DFT results

r²SCAN gives Y5Ni2Sb [#140] a calculated bandgap of 0.00 eV. HSE gives Sr2GaO3Br [#129] a calculated bandgap of 4.09 eV. HSE gives Cs4Rb3AgCl8 [C2/m] a calculated bandgap of 4.67 eV. HSE predicts that NaSbTe2 [#166] has a calculated bandgap of 1.17 eV. In the lab, NaSbTe2 (alloy, Fm-3m) shows a band gap of 0.47 eV. HSE gives NbTcS4 [#6] a calculated bandgap of 0.94 eV. HSE gives Ba2CoTeO6 [#12] a calculated bandgap of 3.37 eV. HSE gives AgMgCr2O8 [#12] a calculated bandgap of 1.91 eV. r²SCAN gives trimagnesium diarsenate [#82] a calculated bandgap of 4.22 eV. HSE predicts that Pd2Te3Se [#12] has a calculated bandgap of 0.00 eV. HSE predicts that RaSc2F8 [#5] has a calculated bandgap of 8.90 eV. r²SCAN predicts that Sr2Ag4Zn3Al [#115] has a calculated bandgap of 0.00 eV. r²SCAN predicts that ScGa2Al6 [C2/m] has a calculated bandgap of 0.00 eV.